Calculated properties

tetragonal ordered Hf0.25Ti0.25Zr0.5O2 (space group P-42m), under uniaxial strain of +1.5% in the [001] direction | PBE | volume 11.1 Å³/atom
monoclinic Ag3Na3K2Se4 (space group Cm) | PET-OMat-S+D3(BJ) (machine-learned potential) | volume 26.6 Å³/atom
tetragonal SnPbK2F6 (space group P4/mmm) | PBEsol | volume 20.9 Å³/atom
monoclinic ordered In0.5Al0.5P0.75As0.25 (space group Pm) | MACE-MPA-0 (machine-learned potential) | volume 24.1 Å³/atom
cubic SnTiBa2O6 (space group Fm-3m) | PET-OMAD-S (machine-learned potential) | volume 13.3 Å³/atom
manganese metagermanate ilmenite, under uniaxial strain of +1% in the [0001] direction | rigid-ion Morse (force field) | volume 10.6 Å³/atom; vs experiment: unstrained MnGeO3 (Pbca): volume = 12.07 Å³/atom (diffraction)
cubic Cr4InAgSe8 (space group F-43m) | MACE-MPA-0 (machine-learned potential) | volume 22.7 Å³/atom
FeCoC2O6 (space group P-1) | PBE+U | volume 9.9 Å³/atom
IrCoSi2 (space group Pmn21) | PBE | volume 13.1 Å³/atom
tetragonal ordered W0.5Mo0.5Ge0.5Si1.5 (space group P4mm), -2% (001) biaxial strain | LDA | volume 13.1 Å³/atom
rhombohedral zinc silicon nitride (space group R3m) | PBEsol | volume 10.4 Å³/atom
tetragonal germanium oxide | PBE | volume 9.6 Å³/atom; vs experiment: volume = 9.22 Å³/atom (diffraction)
monoclinic indium(II) sulfide (space group C2/m) | r2SCAN+rVV10 | volume 23.5 Å³/atom; vs experiment: InS (Pnnm): volume = 23.29 Å³/atom (diffraction)
rhombohedral ordered Ge1.5Sn1.5N4 (space group R3) | PET-OMAD-S (machine-learned potential) | volume 13.1 Å³/atom
trigonal SnGe2Te3 (space group P3m1) | r2SCAN | volume 29.6 Å³/atom
Ni2InBi (space group P4mm), at 8 GPa | PBE | volume 17.3 Å³/atom
monoclinic ordered GeS0.25Se0.5Te0.25 (space group Pm), ordering with Pm symmetry, 44% of pairs unlike | rVV10 | volume 25.7 Å³/atom
tetragonal ordered Zr0.5Ti0.5O2 (space group I-4m2), under uniaxial strain of -1.2% in the [110] direction | rigid-ion Morse (force field) | volume 12.9 Å³/atom
W2Mo5CrN8 (space group Pm), -3% uniaxial strain along [010] | SevenNet-0 (machine-learned potential) | volume 10.0 Å³/atom
tetragonal LuLaMgO4 (space group I4mm), P = 12 GPa | r2SCAN | volume 11.7 Å³/atom
cubic cobalt metal (space group Im-3m) | LDA | volume 10.3 Å³/atom; vs experiment: Co (Fm-3m): volume = 11.17 Å³/atom (diffraction)
monoclinic TiSiC2 (space group Cm), +0.8% (001) biaxial strain | PBE | volume 12.0 Å³/atom
orthorhombic ordered Zr0.25Ti0.75Si (space group Pmm2) | PBE | volume 15.8 Å³/atom
cubic HgBa (space group Pm-3m) | PBE | volume 37.3 Å³/atom